Formula	Symmetry	System	expt.	Theory	Remark	Result
hexagonal rhenium diboride	P6₃/mmc	-	C33 1023 GPa (hexagonal ReB2 type, 295 K, resonant ultrasound spectroscopy), C44 269 GPa (hexagonal ReB2 type, 295 K, resonant ultrasound spectroscopy), C66 241 GPa (hexagonal ReB2 type, 295 K, resonant ultrasound spectroscopy)	revPBE	-	second-order elastic constant C33 999 GPa; second-order elastic constant C44 257 GPa; second-order elastic constant C66 236 GPa
yellow-phase caesium lead triiodide	-	on the r2SCAN+rVV10 structure	-	mTASK	-	calculated bandgap energy 4.11 eV
dirubidium carbonate	P2₁/c	-	volume 17.97 Å³/atom (diffraction)	revTPSS	-	average volume per atom 18.9 Å³/atom
neodymium(III) phosphate	P2₁/c	-	shear modulus 61 GPa (monazite), Young's modulus 157 GPa (monazite)	revTPSS	-	aggregate shear modulus 59.8 GPa; orientation-averaged Young's modulus 154 GPa; Poisson's ratio (polycrystalline average) 0.285; second-order elastic constant C11 266 GPa; second-order elastic constant C12 69.7 GPa; second-order elastic constant C13 71.8 GPa
Ni3TeO6	R3	-	ordered moment 2.03 μB (for Ni, neutron powder diffraction)	r²SCAN+U	-	spin moment at the Ni site 1.70 Bohr magnetons
antifluorite Li2Se	Fm-3m	-	a = 6.005 Å (antifluorite)	r2SCAN	-	a-axis lattice constant 5.985 Å
columbite cobalt(II) niobate	-	-	-	HSE06	-	enthalpy of formation -2.51 eV/atom
Heusler Ru2MnSi	Fm-3m	-	-	PBE+D3	-	enthalpy of formation -0.51 eV/atom
1T-zirconium disulphide	-	-	formation enthalpy -135.3 kcal/mol (298 K)	BEEF-vdW, with its ensemble's spread	-	enthalpy of formation -1.58 eV/atom
Cu₄O₃	I4₁/amd	on the r2SCAN structure	ordered moment 0.46 μB (single crystal, for Cu, single-crystal neutron diffraction)	r²SCAN with its own U and V	-	spin moment at the Cu site 0.72 Bohr magnetons
caesium bismuth bromide	P3̄m1	-	-	PBE0	-	enthalpy of formation -1.37 eV/atom
indium trihydroxide	R3̄	-	-	revPBE	-	average volume per atom 9.7 Å³/atom
B6O	R-3m	-	shear modulus 204 GPa (isotropic average), Young's modulus 484 GPa (polycrystal, 99% dense, pulse-echo ultrasound)	r²SCAN+D3	-	aggregate shear modulus 222 GPa; orientation-averaged Young's modulus 508 GPa; Poisson's ratio (polycrystalline average) 0.147; second-order elastic constant C11 623 GPa; second-order elastic constant C12 129 GPa; second-order elastic constant C13 48.7 GPa
pyrochlore ytterbium dititanate	-	-	-	HSE06	-	second-order elastic constant C33 381 GPa; second-order elastic constant C44 105 GPa; second-order elastic constant C66 105 GPa
nickelous oxide	Fm3̄m	-	highest zone-centre phonon 399 cm⁻¹ (at room temperature, by infrared reflectivity, on a single crystal)	vdW-DF3-opt2	without LO-TO splitting	highest-frequency Γ mode without LO–TO splitting 356 1/cm
NaCl-type calcium monoselenide	-	-	static permittivity 7.8	r2SCAN	-	εs 11.1